First-principles data

[SevenNet-l3i5 (machine-learned potential)] K2CaSn2S4 (space group C2/m): shear modulus (VRH average) = 8.21 GPa, Young's modulus (Voigt–Reuss–Hill average) = 21.40 GPa, ν_VRH = 0.303, longitudinal wave velocity of the polycrystalline aggregate = 3.236 km/s, transverse elastic wave velocity in the polycrystal = 1.721 km/s, ΘD (elastic) = 179.9 K
[PET-MAD-S 1.6 (machine-learned potential)] monoclinic palladium silver telluride Pd8AgTe2 (space group C2/m): shear modulus (VRH average) = 25.91 GPa, Young's modulus (Voigt–Reuss–Hill average) = 71.60 GPa, ν_VRH = 0.381, longitudinal wave velocity of the polycrystalline aggregate = 3.536 km/s, transverse elastic wave velocity in the polycrystal = 1.548 km/s, ΘD (elastic) = 202.6 K
[Stillinger-Weber (force field)] ZnCdHg3STe4 (space group Cm): shear modulus (VRH average) = 17.65 GPa, Young's modulus (Voigt–Reuss–Hill average) = 47.18 GPa, ω_max(Γ) of the simulation cell = 389.6 1/cm, ν_VRH = 0.336, longitudinal wave velocity of the polycrystalline aggregate = 3.157 km/s, transverse elastic wave velocity in the polycrystal = 1.567 km/s
[PET-OMAD-S (machine-learned potential)] rhombohedral indium aluminum arsenide In5AlAs6 (space group R3): shear modulus (VRH average) = 25.51 GPa, Young's modulus (Voigt–Reuss–Hill average) = 66.34 GPa, single-crystal elastic constant C11 = 91.39 GPa, single-crystal elastic constant C12 = 43.07 GPa, single-crystal elastic constant C13 = 30.42 GPa, single-crystal elastic constant C33 = 106.9 GPa
[PET-OMat-S (machine-learned potential)] orthorhombic intermetallic FeRu2Sn3 (space group Imma): shear modulus (VRH average) = 62.93 GPa, Young's modulus (Voigt–Reuss–Hill average) = 161.6 GPa, ω_max(Γ) of the simulation cell = 237.5 1/cm, ΔH_mix relative to FeSn (P6/mmm) and RuSn (P6/mmm) = -58.23 meV per atom, ν_VRH = 0.284, longitudinal wave velocity of the polycrystalline aggregate = 4.902 km/s
[PET-MAD-S 1.6 (machine-learned potential)] tetragonal titanium molybdenum nitride TiMoN (space group P4/nmm): shear modulus (VRH average) = 128.8 GPa, Young's modulus (Voigt–Reuss–Hill average) = 327.3 GPa, single-crystal elastic constant C11 = 404.4 GPa, single-crystal elastic constant C12 = 131.7 GPa, single-crystal elastic constant C13 = 159.5 GPa, single-crystal elastic constant C33 = 435.7 GPa
[MACE-MPA-0 (machine-learned potential)] monoclinic scandium hafnium titanium nitride Sc6Hf3TiN8 (space group Cm): shear modulus (VRH average) = 83.53 GPa, Young's modulus (Voigt–Reuss–Hill average) = 213.9 GPa, ω_max(Γ) of the simulation cell = 558.8 1/cm, ΔH_mix relative to Sc3Hf2N4 (R-3m) and Sc3Ti2N4 (R-3m) = 2.163 meV per atom, ν_VRH = 0.281, longitudinal wave velocity of the polycrystalline aggregate = 6.264 km/s
[PET-OMAD-S (machine-learned potential)] triclinic hafnium niobium tungsten carbide Hf4NbW3C6 (space group P1): shear modulus (VRH average) = 126.9 GPa, Young's modulus (Voigt–Reuss–Hill average) = 318.6 GPa, ω_max(Γ) of the simulation cell = 718.2 1/cm, ΔH_mix relative to Hf2W2C3 (C2/m) and Hf2Nb2C3 (C2/m) = -2.857 meV per atom, ν_VRH = 0.255, longitudinal wave velocity of the polycrystalline aggregate = 5.367 km/s
[MEAM (force field)] tetragonal intermetallic Ti2NiAl (space group I4/mmm): shear modulus (VRH average) = 89.27 GPa, Young's modulus (Voigt–Reuss–Hill average) = 223.5 GPa, single-crystal elastic constant C11 = 262.3 GPa, single-crystal elastic constant C12 = 71.57 GPa, single-crystal elastic constant C13 = 114.1 GPa, single-crystal elastic constant C33 = 226.4 GPa
[rVV10] monoclinic bismuth telluride Bi2Te3 (space group Cm): shear modulus (VRH average) = 15.23 GPa, Young's modulus (Voigt–Reuss–Hill average) = 39.35 GPa, ν_VRH = 0.292; vs measured: Bi2Te3 (R-3m): shear modulus 18 GPa (polycrystal, 300 K, resonant ultrasound), Young's modulus 32.4 GPa (single crystal, bulk, nanoindentation)
[hybrid DFT (HSE06)] Cs2K2CdAs2 (space group R-3m): shear modulus (VRH average) = 5.75 GPa, Young's modulus (Voigt–Reuss–Hill average) = 15.13 GPa, single-crystal elastic constant C11 = 22.72 GPa, single-crystal elastic constant C12 = 7.70 GPa, single-crystal elastic constant C13 = 8.11 GPa, single-crystal elastic constant C33 = 30.27 GPa
[PET-OMat-S (machine-learned potential)] monoclinic ZnIn2SeS3 (space group Cm): shear modulus (VRH average) = 20.23 GPa, Young's modulus (Voigt–Reuss–Hill average) = 51.64 GPa, ω_max(Γ) of the simulation cell = 303.1 1/cm, ΔH_mix relative to ZnIn2Se4 (P-42m) and ZnIn2S4 (P-42m) = 1.553 meV per atom, ν_VRH = 0.276, longitudinal wave velocity of the polycrystalline aggregate = 3.880 km/s
[MACE-MPA-0 (machine-learned potential)] ZnCdAs8 (space group P-1): shear modulus (VRH average) = 17.49 GPa, Young's modulus (Voigt–Reuss–Hill average) = 46.82 GPa, ω_max(Γ) of the simulation cell = 237.0 1/cm, ν_VRH = 0.339, longitudinal wave velocity of the polycrystalline aggregate = 3.622 km/s, transverse elastic wave velocity in the polycrystal = 1.790 km/s
[EAM (force field)] orthorhombic intermetallic CuAl5 (space group Pmmm): shear modulus (VRH average) = 46.74 GPa, Young's modulus (Voigt–Reuss–Hill average) = 124.4 GPa, ν_VRH = 0.331, longitudinal wave velocity of the polycrystalline aggregate = 7.016 km/s, transverse elastic wave velocity in the polycrystal = 3.526 km/s, ΘD (elastic) = 481.6 K
[PET-OMat-S (machine-learned potential)] monoclinic bismuth indium selenide Bi3InSe6 (space group P21/m): shear modulus (VRH average) = 4.82 GPa, Young's modulus (Voigt–Reuss–Hill average) = 12.92 GPa, ν_VRH = 0.340
[MACE-MPA-0 (machine-learned potential)] Ni4InSb (space group Cmcm): shear modulus (VRH average) = 59.17 GPa, Young's modulus (Voigt–Reuss–Hill average) = 154.4 GPa, ν_VRH = 0.305, longitudinal wave velocity of the polycrystalline aggregate = 4.836 km/s, transverse elastic wave velocity in the polycrystal = 2.563 km/s, ΘD (elastic) = 349.9 K